* Fe₃Al₂Si₃O₁₂ in #230: r2SCAN meta-GGA lattice constant a 11.516 Å [experimental value: a = 11.512 Å (100 K, diffraction)]
* antifluorite Li2Te in Fm-3m: DFT (PBEsol) lattice constant a 6.458 Å [experimental value: a = 6.517 Å (antifluorite)]
* Ti₂CS in #194: DFT (PBE) lattice constant a 3.203 Å, lattice constant c 11.259 Å [experimental value: a = 3.205, c = 11.19 Å (300 K, powder XRD)]
* BaCuSF in #129: r2SCAN+rVV10 lattice constant a 4.070 Å, lattice constant c 9.013 Å [experimental value: a = 4.123, c = 9.033 Å]
* Ca(OH)₂ in #164: r2SCAN0 lattice constant a 3.573 Å, lattice constant c 4.852 Å [experimental value: a = 3.592, c = 4.906 Å (Cd(OH)2 type, 293 K, neutron diffraction)]
* NbS2Cl2 in C2/m: PBE+D3 lattice constant a 6.219 Å, lattice constant b 11.087 Å, lattice constant c 6.627 Å, cell angle β 110.89 degrees [experimental value: a = 6.278, b = 11.091, c = 6.693 Å (crystal structure determination, on the paper's own axes)]
* tetragonal TlInSe2 in I4/mcm: BLYP lattice constant a 8.635 Å, lattice constant c 7.156 Å [experimental value: a = 8.064, c = 6.833 Å (diffraction)]
* BeAl6O10 in P21/c: MS2 lattice constant a 8.912 Å, lattice constant b 13.807 Å, lattice constant c 9.544 Å, cell angle β 90.03 degrees
* bcc Cs: RPBE lattice constant a 6.413 Å [experimental value: a = 6.14 Å (bcc, 263 K)]
* Ca5(BO3)3F in Cm: r2SCAN meta-GGA lattice constant a 8.118 Å, lattice constant b 16.031 Å, lattice constant c 3.531 Å, cell angle β 100.79 degrees [experimental value: a = 8.129, b = 16.051, c = 3.539 Å (diffraction structure determination, on the paper's own axes)]
* Zr5Pb3 in P63/mcm: DFT (PBE) lattice constant a 8.657 Å, lattice constant c 5.878 Å [experimental value: a = 8.53 Å (Mn5Si3 type)]
* rock-salt YN in #225: revTPSS lattice constant a 4.897 Å [experimental value: a = 4.877 Å (NaCl type, 296 K)]
* beta-Ba₂TiO₄: rVV10 lattice constant a 6.186 Å, lattice constant b 7.724 Å, lattice constant c 11.922 Å, cell angle β 117.50 degrees
* red bronze KMo₃O₉ in #12: HSE06+D3 lattice constant a 14.323 Å, lattice constant b 7.612 Å, lattice constant c 6.335 Å, cell angle β 92.65 degrees
* langbeinite-type Tl₂Cd₂(SO₄)₃: revPBE+D3 (remark: D3 may have made this false) lattice constant a 10.575 Å [experimental value: a = 10.374 Å (diffraction)]
* orthorhombic SiS₂ in #72: rVV10 lattice constant a 5.475 Å, lattice constant b 9.491 Å, lattice constant c 5.599 Å [experimental value: a = 5.564 Å (structure determination, on the paper's own axes)]
* CuSe₃Br in #53: vdW-DF-cx lattice constant a 14.340 Å, lattice constant b 4.385 Å, lattice constant c 7.662 Å [experimental value: a = 14.363, b = 4.488, c = 7.696 Å (diffraction, on the paper's own axes)]
* La₄FeSb₂S₁₀ in #57: r2SCAN+rVV10 lattice constant a 15.037 Å, lattice constant b 7.627 Å, lattice constant c 13.276 Å [experimental value: a = 15.066, b = 7.59, c = 13.341 Å (293 K, diffraction, on the paper's own axes)]
* demicheleite-(Cl) (BiSCl): AM05 (remark: it relaxed far from the starting structure) lattice constant a 7.598 Å, lattice constant b 3.932 Å, lattice constant c 11.658 Å [experimental value: a = 7.7, b = 4, c = 9.87 Å (diffraction, on the paper's own axes)]
* cubic TiBr₄: MS2 lattice constant a 11.713 Å [experimental value: a = 11.25 Å (cubic, SnI4 type)]
* B2 TiOs in Pm-3m: MS2 lattice constant a 3.069 Å [experimental value: a = 3.081 Å (B2)]
* monoclinic WO₂: vdW-DF2 lattice constant a 5.703 Å, lattice constant b 5.007 Å, lattice constant c 5.803 Å, cell angle β 120.21 degrees [experimental value: a = 5.557, b = 4.899 Å (single crystal, 104 K, synchrotron single-crystal X-ray diffraction, on the paper's own axes)]
* Na₃Si₁₇ in #227: r2SCAN+D3 lattice constant a 14.647 Å [experimental value: a = 14.712 Å (clathrate-II, 300 K, synchrotron powder XRD)]
* AgSbO₃ in #227: rVV10 lattice constant a 10.462 Å [experimental value: a = 10.244 Å (298 K, diffraction)]